Computed values

With GAM, we obtain for HfPtCuZn (F-43m) (remark: without LO-TO splitting) a highest optical phonon frequency at Γ of 184 cm-1. Calculations on InGaAsP (R3m, rhombohedral) with HISS yield an alloy formation enthalpy from the R-3m parent compounds InGaP2 and InGaAs2 of 17.33 meV/atom. With MS-B86bl, we obtain for Cu4ZrS4 (I-42m, tetragonal) ((110) biaxial strain, ε = +1.6%) a calculated E_g (direct) of 1.774 eV. With WC, we obtain for Ti2VC3 (P-3m1, trigonal) an average volume per atom of 9.5 Å³/atom. Calculations on chalcopyrite CdSiAs2 with GGA-PBEsol yield a Voigt–Reuss–Hill shear modulus of 32.27 GPa, an E_VRH of 83.49 GPa, a C11 of 100.7 GPa, a C12 of 50.96 GPa, a C13 of 54.45 GPa and a C33 of 87.06 GPa. Calculations on Mg3Pt6Co2Ni (C2/m, monoclinic) with r²SCAN yield an average volume per atom of 14.3 Å³/atom. Calculations on Sc6SiGeC2 (Fm-3m, cubic) ((001) biaxial strain, ε = +1.6%) with HSE03 yield a density of states within about 0.2 eV of the Fermi energy of 0.428 states/eV per atom, a strain energy per atom of 7.813 meV/atom and a mean in-plane stress (negative in compression) of 4.335 GPa. Calculations on BaSn2O3 (Imma, orthorhombic) with SevenNet-l3i5 (machine-learned potential) (remark: doubtful: it relaxed to a cell whose proportions differ from the given one's by over 8%) yield a lowest zone-centre optic mode frequency (negative when imaginary) of 47.45 cm-1. Calculations on TiSi4C5 (R3m) with PET-OMat-S+D3(BJ) (machine-learned potential) yield a lowest zone-centre optic mode frequency (negative when imaginary) of 92.76 cm-1, an average lattice thermal conductivity at 300 K of 124.0 W m⁻¹ K⁻¹, a κ_ph(300 K) perpendicular to the c axis of 167.0 W m⁻¹ K⁻¹, a κ_L,c(300 K) of 37.95 W m⁻¹ K⁻¹ and a direction-averaged lattice contribution to the thermal conductivity at 300 K with every element isotopically pure of 140.9 W m⁻¹ K⁻¹. Calculations on AuAlTe2 (I-42d, tetragonal) with r²SCAN (remark: without LO-TO splitting) yield a highest optical phonon frequency at Γ of 310 cm-1. Calculations on Hg2Cd3S4Se (R3m) (+2% biaxial strain in the (0001) plane) with GGA-PBEsol (remark: without LO-TO splitting) yield a highest optical phonon frequency at Γ of 280 cm-1. Calculations on YScCu2O2S2 (P4mm, tetragonal) with SevenNet-0+D3(BJ) (machine-learned potential) yield an average volume per atom of 14.0 Å³/atom. With r²SCAN, we obtain for Sr3NbSn2O9 (P-3m1) (on the lattice of Ba3NbSn2O9) a mean distance to the closest neighbouring atom of 2.219 Å and a ⟨d_NN⟩ (Sr site, 12-fold coordination) of 2.958 Å. With MS-B86bl, we obtain for Sr2PtZn (P4/mmm, tetragonal) an E_form of -0.34 eV/atom. With r²SCAN, we obtain for Sr2WO5 (C2/c, monoclinic) ((001) biaxial strain, ε = +2.4%) a highest phonon frequency at q = 0 for the cell used in the calculation of 929.5 cm-1, a strain energy per atom of 7.759 meV/atom and a mean in-plane stress (negative in compression) of 2.853 GPa. With r²SCAN, we obtain for HfFeIrAl (F-43m) an E_form of -0.71 eV/atom. Calculations on Ir2Ni (Immm, orthorhombic) with SevenNet-l3i5 (machine-learned potential) (remark: without LO-TO splitting) yield a highest optical phonon frequency at Γ of 240 cm-1. With PBEsol+D3, we obtain for Li4OBr2 (I4/mmm, tetragonal) (uniaxial strain ε = +2.25% along [110]) a calculated E_g (direct) of 4.746 eV. With r2SCAN+D3(BJ), we obtain for BaRaCaSO6 (F-43m) an E_form of -2.43 eV/atom. With BEEF-vdW, we obtain for Ge3Si2C (I-4m2, tetragonal) (at 2.5 GPa) a density of states within about 0.2 eV of the Fermi energy of 0.033 states/eV per atom. With HSE, we obtain for CdZnIn4O8 (R3m, rhombohedral) ((0001) biaxial strain, ε = +1.6%) a calculated electronic band gap of 2.02 eV. Calculations on HgZn4Te4S (I-4) with PET-OMAD-S (machine-learned potential) yield a C44 of 29.57 GPa, a highest phonon frequency at q = 0 for the cell used in the calculation of 280.2 cm-1, an alloy formation enthalpy from the I-4 parent compounds HgZn4S5 and HgZn4Te5 of 13.03 meV/atom, a Poisson's ratio (Voigt–Reuss–Hill average) of 0.315, a polycrystalline P-wave velocity of 3.572 km s⁻¹ and a transverse sound velocity v_t of the polycrystalline aggregate of 1.856 km s⁻¹. Calculations on Cs2HfBrI5 (I4mm, tetragonal) with rev-vdW-DF2 (remark: doubtful: it includes the strain energy of another functional's geometry) yield an E_form of -1.66 eV/atom. Calculations on Ca3WO6 (C2/m) with r²SCAN yield an a-axis length of 9.716 Å, a cell parameter along the b axis of 5.713 Å, a c of 5.662 Å, a density of 5.080 g cm⁻³, a mean distance to the closest neighbouring atom of 2.037 Å and a cell angle beta (conventional cell) of 123.7 °. Calculations on SrTiO3 (P21/m, monoclinic) (uniaxial strain ε = +3% along [001]) with GGA-PBEsol yield a static dielectric constant κ of 9.9. Measurements on unstrained SrTiO3 (Pm-3m) find a static permittivity of 300 (microwave). With r²SCAN, we obtain for HfTiO4 (C2/m, monoclinic) (remark: without LO-TO splitting) a highest optical phonon frequency at Γ of 817 cm-1. With r2SCAN+SOC, we obtain for TiMo2AlC2 MAX phase a density of states within about 0.4 eV of the Fermi energy of 0.429 states/eV per atom. Calculations on NaRhS2 (R-3m) with GGA-PBEsol (remark: doubtful) yield a static dielectric constant κ of 14.9. Calculations on PbTiO3 (P21/m) with MACE-MPA-0 (machine-learned potential) yield an average volume per atom of 16.6 Å³/atom. When PbTiO3 (P4mm) is measured, the volume is 12.62 Å³/atom (298 K, diffraction). Calculations on SrAg2PbS4 (I-42m, tetragonal) (uniaxial strain ε = -1.5% along [100]) with r²SCAN yield a c of 7.826 Å, a density of 5.610 g cm⁻³, a mean distance to the closest neighbouring atom of 2.600 Å, a shortest S–neighbor distance in the first coordination shell of 2.474 Å, a distance from S to its farthest first-shell neighbor of 2.479 Å and a mean transverse strain ε_trans of 0.522 %. With r2SCAN+D3(BJ), we obtain for LaScO3 (P-6m2, hexagonal) an average electronic part of the relative permittivity of 3.680 and an orientationally averaged refractive index in the long-wavelength limit of 1.918. In experiments on LaScO3 (Pnma), the refractive index is 2.11 (film, ellipsometry at 400 nm). With r²SCAN, we obtain for Mg2CdZnSe2S2 (C2, monoclinic) an average volume per atom of 24.1 Å³/atom.